{"compound": "(110)-oriented intermetallic SrAg3Ga2 surface", "space_group": "C2/m, #12", "system": "t_film = 8.2 Å", "method": "r²SCAN", "average nearest-neighbour interatomic distance [angstrom]": 2.693, "film thickness (nucleus to nucleus) [angstrom]": 7.715, "minimum atomic pair distance r_min [angstrom]": 2.490}
{"compound": "MgCd2STe2", "space_group": "Imm2", "system": "(010) surface, 6.6 Å film", "method": "HSE06", "ionisation energy [eV]": 6.07}
{"compound": "(100)-oriented ordered InAs0.2Sb0.8 surface", "space_group": "I-4, #82", "system": "t_film = 15.2 Å", "method": "PBEsol", "conduction band minimum below the vacuum level [eV]": 3.85}
{"compound": "(110)-oriented M-YTaO4 surface", "space_group": "C2/c, #15", "system": "t_film = 9.5 Å", "method": "r2SCAN+rVV10", "calculated band gap [eV]": 4.42, "experimental value": "bulk YTaO4 (C2/c): optical gap 5.0 eV (single crystal, absorption edge from Tauc plots of polarized transmittance)"}